Na3OsO4(OH)2 (P21/m): theory against experiment

Volume
- calculated, DFT-r2SCAN: 11.45 Å³/atom
- expt.: 11.71 Å³/atom (293 K, diffraction)